Calculated properties

compound; space group; case; method; remark; result; experimental value
Na₆OPo₂; P-3m1; -; MS-B86bl; -; computed smallest direct gap 1.107 eV; -
PbS₈Sn₃; R-3; -; HSE06; -; volume 26.7 Å³/atom; -
SiO2; C2; -; EV93; -; "mean electronic relative permittivity 2.011; long-wavelength refractive index (mean over directions) 1.418"; "SiO2 (amorphous): electronic permittivity = 2.13 (293 K, square of refractive index); SiO2 (amorphous, fused silica): refractive index = 1.45 (visible)"
AlIn₄PSb₄; I-4m2; -; PBEsol; -; "shear modulus (Hill average) 23.49 GPa; Young's modulus (Hill average) 60.67 GPa; elastic constant C11 84.83 GPa; elastic constant C12 23.29 GPa; elastic constant C13 37.64 GPa; elastic constant C33 68.84 GPa"; -
hexagonal Li3Sb; P63/mmc; -; LDA; -; computed smallest direct gap 1.921 eV; Li3Sb (Fm-3m): smallest direct gap = 3.1 eV (film, optical)
Ge₄MoNbTi₆; C2/m; -; PBEsol; -; energy of formation -0.57 eV/atom; -
MgGeP2; I-42d; +2.25% shear strain between [100] and [001]; PBEsol+D3(BJ); -; "energy relative to the unstrained cell 1.517 meV/atom; shear stress 1.007 GPa"; -
ClF₆K; R-3; +2.25% uniaxial strain along [11-20], other dimensions held; LDA; -; "energy relative to the unstrained cell 0.966 meV/atom; uniaxial stress, positive in tension 0.980 GPa"; -
K2InBr5; C2; -; r2SCAN; without LO-TO splitting; top optical phonon 214 cm-1; -
BaSrBiF; P4/nmm; -; PBEsol; -; "hole mass (harmonic mean over directions) 0.562 m_e; shear modulus (Hill average) 12.47 GPa; Young's modulus (Hill average) 32.72 GPa; elastic constant C11 44.07 GPa; elastic constant C12 20.83 GPa"; -
AlBN₂; Pmn2₁; at 12 GPa; PBEsol; -; "lowest optical phonon at the zone centre (negative if imaginary) 281.4 cm⁻¹; mean lattice thermal conductivity at 300 K 115.5 W/(m K); mean lattice thermal conductivity at 300 K with a single isotope of each element 118.4 W/(m K)"; -
Au₂MgSc; P6₃/mmc; -; r2SCAN; -; volume 19.2 Å³/atom; -
CGe; P4₂/mnm; -; LAK; doubtful: it includes the strain energy of another functional's geometry; energy relative to the R3m structure 84.86 meV/atom; -
AsCaMg₂N; P4/mmm; -; PBEsol; -; "lowest optical phonon at the zone centre (negative if imaginary) -64.73 cm⁻¹; reflectance at 589 nm 36.05 %; refractive index at 589 nm 3.778; extinction coefficient at 589 nm 0.895; refractive index at 193 nm 1.425; extinction coefficient at 193 nm 1.837"; -
Ge₂V; P6₂22; -; r2SCAN; -; volume 14.4 Å³/atom; -
ferruccite (BF₄Na); Cmcm; -; HSE06+BSE; -; "binding energy of the lowest direct exciton 2.344 eV; energy of the lowest bright exciton 8.848 eV; refractive index at 589 nm with excitons 1.346"; refractive index = 1.3068 (at 589 nm, greatest principal value, optical mineralogy)